{"formula": "K2Se6Sn2Zn", "sg": "P4/ncc, no. 130", "experimental value": "volume 29.55 Å³/atom (293 K, diffraction)", "xc": "DFT-LDA", "average volume per atom [Å^3/atom]": 28}